crystal & symmetry & functional & result & observed \\
\hline
pyrite-type RuTe$_2$ & - & r²SCAN & atomic volume 22 A^3/atom & volume = 21.75 Å³/atom (diffraction) \\
tetragonal MgY$_2$Ge$_2$ & P4/mbm & r2SCAN, from the Fermi surface & average unscreened plasma frequency 2.62 eV & - \\
monoclinic MoTaCsO$_6$ & Cc & DD-r2SCANH with spin-orbit coupling & lowest direct band-to-band transition energy minus band gap in DD-r2SCANH 0.10 eV & - \\
monoclinic KGeF$_3$ & P2$_1$/m & HSE06+D3 & atomic volume 18 A^3/atom & - \\
gamma-Ge3N4 & Fd-3m & r²SCAN & electron DOS mass 0.88 m_0; effective electron mass m$_n$* in the direction of lowest mass 0.42 m_0; electron effective mass in the heaviest direction 0.42 m_0; vertical energy gap from the conduction band edge to the next band up 0.00 eV; valence-band DOS effective mass 8.99 m_0; m$_h$* along the lightest direction 1.13 m_0 & - \\
cubic Tl$_3$Lu & Pm$\bar{3}$m & linear response in PBEsol & electron-phonon coupling constant λ 0.63 & - \\
rhombohedral SnNaI$_3$ & R3c & r2SCAN+rVV10 & theoretical Kane energy at the minimum direct band gap 3.38 eV & - \\
triclinic AgIBr & P$\bar{1}$ & LDA & theoretical band-gap energy 0.0 eV & - \\
orthorhombic Sc$_2$LuLaO$_6$ & Pmc2$_1$ & r²SCAN & formation enthalpy -3.8 eV/atom & - \\
orthorhombic MoScB$_2$ & Pnma & PBEsol, Reuss's bound at 300 K & PBEsol Reuss bulk modulus K$_R$ at 300 K 194.1 GPa & - \\
Zr4CdC3 & R-3m & r²SCAN & formation enthalpy -0.8 eV/atom & - \\
tetragonal ZrSrLi$_2$F$_8$ & I$\bar{4}$ & DD-r2SCANH with spin-orbit coupling & lowest direct band-to-band transition energy minus band gap in DD-r2SCANH 0.06 eV & - \\